KYTe2O6 in Pnma, orthorhombic; DFT (LDA); a-axis length 13.081 Å; b 6.008 Å; lattice constant c 8.045 Å [lab value: a = 13.563, b = 5.991, c = 8.56 Å (298 K, diffraction, on the paper's own axes)]